Simulation summary

| formula | space group | case | functional | remark | result | observed |
|---|---|---|---|---|---|---|
| RuNi | R$\bar{3}$m | -0.8% biaxial strain in the (0001) plane | DFT-LDA | - | lattice parameter a 2.549 Å; cell parameter along the c axis 12.38 Å; ρ 11.42 g cm⁻³; average nearest-neighbor distance ⟨d$_{NN}$⟩ 2.535 Å; d$_{min}$(Ni–first shell) 2.535 Å; longest center-to-vertex distance in the Ni coordination polyhedron 2.549 Å | - |
| GaAs | - | - | PET-MAD-S 1.6 (machine-learned potential) | - | heat of formation -0.44 eV atom⁻¹ | formation enthalpy = -71 kJ/mol (298 K) |
| NbSi$_5$C$_6$ | P3m1 | - | r²SCAN+SOC | - | average DOS within approximately ±0.4 eV of the Fermi level 0.181 states/eV per atom | - |
| alpha-Ge$_3$N$_4$ | - | +2.4% uniaxial strain along [0001] | GGA-PBEsol | - | lattice parameter a 8.178 Å; cell parameter along the c axis 6.092 Å; ρ 5.156 g cm⁻³; average nearest-neighbor distance ⟨d$_{NN}$⟩ 1.840 Å; d$_{min}$(Ge–first shell) 1.833 Å; longest center-to-vertex distance in the Ge coordination polyhedron 1.864 Å | unstrained Ge3N4 (P31c): a = 8.202, c = 5.941 Å (powder); unstrained Ge3N4 (α, P31c): density = 5.25 g/cm³ |
| monoclinic K$_2$SnCl$_6$ | - | +2.4% biaxial strain in the (010) plane | PET-OMat-S (machine-learned potential) | - | V/N 31.9 Å³ per atom | unstrained K2SnCl6 (P4/mnc): volume = 27.61 Å³/atom (diffraction) |
| Pb$_2$ZrTiO$_6$ | Amm2 | at 15 GPa | GGA-PBEsol | - | longest center-to-vertex distance in the Zr coordination polyhedron 2.183 Å; volume change -9.133 % | - |
| SnO$_2$ | Pccn | - | HSE06@PBE | - | computed direct gap E$_g$,dir 2.231 eV | SnO2 (P42/mnm): band gap = 3.6 eV (n-type) |
| rhombohedral SmNi9Ga2 | #166 | - | GGA-PBE | - | lattice parameter a 4.863 Å; cell parameter along the c axis 22.96 Å | - |
| Sn$_2$TiS$_3$Se$_3$ | P3m1 | - | optB88-vdW | - | V/N 24.1 Å³ per atom | - |
| ordered Zr$_{0.5}$Ti$_{0.5}$O$_2$ | P$\bar{4}$m2 | - | GGA-PBEsol | - | lattice parameter a 3.479 Å; cell parameter along the c axis 5.151 Å; ρ 5.409 g cm⁻³; average nearest-neighbor distance ⟨d$_{NN}$⟩ 1.982 Å | Zr0.5Ti0.5O2 (orthorhombic, Pbcn): density = 5.06 g/cm³ |
| CoNi$_4$Si$_{10}$ | R$\bar{3}$m | -3% uniaxial strain along [0001] | GFN1-xTB (tight binding) | - | E$_{strained}$ − E$_{unstrained}$ 3.900 meV atom⁻¹; uniaxial stress (tension positive) -3.126 GPa | - |
| Al | - | -3.6% biaxial strain in the (110) plane | GGA-PBEsol | doubtful | E$_{strained}$ − E$_{unstrained}$ 15.78 meV atom⁻¹ | - |